AuAgW16 in C2/m, No. 12 | PET-MAD-S 1.6 (machine-learned potential) | minimum optical phonon frequency ω_min at the Γ point (imaginary modes negative) 73.66 cm-1
Cu3AsS4 in P-43m, No. 215, +1% strain applied along the [001] axis | PBEsol | electronic DOS in a window of about ±0.2 eV centered on the Fermi energy 0.315 states/eV per atom | strain-induced change in total energy 0.215 meV/atom | uniaxial tensile stress (negative in compression) 0.522 GPa
Ta2Se5 in Pmmn, -3% biaxial strain in the (001) plane | PET-MAD-S 1.6+D3(BJ) (machine-learned potential) | strain-induced change in total energy 13.39 meV/atom | average in-plane stress (tensile positive) -2.292 GPa
Cu2ScLuSi2 in P-6m2, No. 187 | GAM | electronic DOS in a window of about ±0.4 eV centered on the Fermi energy 0.393 states/eV per atom
vanadium(V) oxide in Pmma, No. 51 | r²SCAN | electronic DOS in a window of about ±0.4 eV centered on the Fermi energy 0.142 states/eV per atom
AgCs5O2Te in P4/mmm, No. 123 | r²SCAN (remark: doubtful) | hole effective mass (harmonic mean over directions) 1.755 m_0
C8H10N2 in P2_1/c, No. 14, pressurized to 2 GPa | HISS (remark: doubtful) | effective mass of electrons 1.38 m_0
CuTi3 in Pm-3m, No. 221, using the Zr3Cu cell parameters | LDA | magnetization M 0.00 μB/atom
AlCr2LuO6 in R3, No. 146 | r2SCAN+rVV10 | formation energy from the elements -3.00 eV per atom
CsKCa2P2 in P4mm | PBEsol (remark: without LO-TO splitting) | ω_max(Γ) 248 cm-1
Sn4H8N2S2 in C2/c, No. 15, (001) biaxial strain, ε = +2% | rVV10 | hole effective mass (harmonic mean over directions) 2.408 m_0 | strain-induced change in total energy 1.016 meV/atom | average in-plane stress (tensile positive) 0.461 GPa
TeO3 in P-421c, at 2 GPa | rev-vdW-DF2 (remark: doubtful: the gap is so narrow that the bands may be inverted) | hole effective mass (harmonic mean over directions) 3.005 m_0
Rb4HfO4 in I-42m | HSE06 | calculated E_g^dir 3.520 eV
In2ScBN4 in R3m, No. 160 | PBEsol | hole effective mass (harmonic mean over directions) 0.576 m_0
Cu2Pt2Co3 in C2/m, No. 12 | MACE-MPA-0 (machine-learned potential) | formation energy from the elements -0.01 eV per atom
Sn3In3Pd4 in P3m1, No. 156 | PET-OMat-S (machine-learned potential) | VRH shear modulus G 13.68 GPa | Young's modulus (Voigt–Reuss–Hill average) 38.75 GPa | C11 84.70 GPa | C12 77.29 GPa | C13 64.21 GPa | C33 117.0 GPa
Cu2SiSe3 in P2_1/c, No. 14, +1.5% biaxial strain parallel to (001), zero out-of-plane strain | HSE06 (remark: doubtful: the k-points may have missed a band edge, or a crossing of bands) | calculated band gap E_g 1.95 eV
ordered Ga0.5Al0.5As in P6_3mc, No. 186 | rev-vdW-DF2 | formation energy from the elements -0.17 eV per atom
W3VS4Te4 in P3m1, No. 156 | TPSS (remark: doubtful) | highest spin moment of any atom 0.775 Bohr magnetons
Ba2GaFe3O8 in P3 | r²SCAN (remark: not the ground state) | highest spin moment of any atom 3.838 Bohr magnetons
ordered Sn0.25Ge0.75O2 in C2/m, No. 12 | LDA | mean atomic volume 9.7 Å³/atom
L12 Cu3Pd in Pm-3m, No. 221, +1% strain applied along the [001] axis | PBEsol | mean atomic volume 12.2 Å³/atom; vs lab value: unstrained Cu3Pd (Pm-3m): volume 12.56 Å³/atom (diffraction)
C14H10N2 in P2_1/c, No. 14 | mBEEF (remark: doubtful: it includes the strain energy of another functional's geometry) | formation energy from the elements -0.04 eV per atom
carbon ditelluride in Cmce, No. 64, pressurized to 1.5 GPa | r2SCAN+D4 (remark: doubtful: the gap is so narrow that the bands may be crossed or inverted) | calculated band gap E_g 0.08 eV